First-principles data

With LDA, we obtain for delafossite CuInO2 in R-3m, #166 (remark: without LO-TO splitting) a highest zone-center phonon frequency of 675 cm⁻¹. In experiments on it, the highest zone-centre phonon is 678 cm⁻¹ (3-layer polytype, powder, Raman).